Volume, by material and method

Na2Pr4O2Cl9 (P21/m). Calculations give 24.95 Å³/atom with r2SCAN meta-GGA. Measurements give 24.35 Å³/atom (diffraction).

C10H8Br2N2Zn (C2/c). Calculations give 12.5 Å³/atom with r2SCAN+rVV10. Experiment gives 13.24 Å³/atom (232 K, diffraction), 13.28 Å³/atom (252 K, diffraction) and 13.32 Å³/atom (273 K, diffraction).

Rb4GeO4 (P21/c). Calculations give 20.82 Å³/atom with r2SCAN meta-GGA. Measurements give 20.65 Å³/atom (diffraction).

CaZn2P2 (P-3m1). Calculations give 19.35 Å³/atom with GGA-PBE, 18.53 Å³/atom with GGA-PBEsol, 17.86 Å³/atom with DFT-LDA, 19 Å³/atom with r2SCAN meta-GGA and 19.24 Å³/atom with PBE0. Experiment gives 19.31 Å³/atom (diffraction).

Y3Si5ON9 (Pbcm). Calculations give 11.83 Å³/atom with r2SCANh, 11.9 Å³/atom with r2SCAN meta-GGA, 11.83 Å³/atom with GGA-PBEsol, 11.84 Å³/atom with HSE06 hybrid DFT and 12.15 Å³/atom with SevenNet-0 (machine-learned potential). In the lab it is 11.82 Å³/atom (150 K, diffraction).

Mn5Si3 (P63/mcm). Calculations give 10.53 Å³/atom with DFT-LDA, 11.76 Å³/atom with MACE-MPA-0 (machine-learned potential), 10.93 Å³/atom with r2SCAN meta-GGA, 13.72 Å³/atom with HSE06 hybrid DFT and 11.28 Å³/atom with GGA-PBE. Measurements give 12.44 Å³/atom (diffraction).

thiospinel FeSc2S4. Calculations give 20.67 Å³/atom with r2SCAN meta-GGA, 20.61 Å³/atom with GGA-PBE and 20.76 Å³/atom with MACE-MPA-0 (machine-learned potential). Measurements give 20.68 Å³/atom (diffraction) and 20.82 Å³/atom (diffraction).

YOF (R-3m). Calculations give 14.16 Å³/atom with r2SCAN+rVV10. Measurements give 13.10 Å³/atom (diffraction).

C3H19NNa2O12P2 (P-1). Calculations give 8.17 Å³/atom with r2SCAN+rVV10. In the lab it is 8.58 Å³/atom (293 K, diffraction).

Ba3TiS5 (I4/mcm). Calculations give 27.32 Å³/atom with r2SCAN+rVV10, 28.06 Å³/atom with GGA-PBE and 27.88 Å³/atom with r2SCAN meta-GGA. Measurements give 27.40 Å³/atom (diffraction).

Ho6WO12 (R-3). Calculations give 13.22 Å³/atom with r2SCAN meta-GGA, 13.23 Å³/atom with HSE06 hybrid DFT, 13.55 Å³/atom with GGA-PBE and 13.14 Å³/atom with r2SCAN+rVV10. In the lab it is 13.48 Å³/atom (diffraction).

C7H3Cl2NO4 (P-1). Calculations give 12.35 Å³/atom with r2SCAN+rVV10. In the lab it is 13.21 Å³/atom (295 K, diffraction).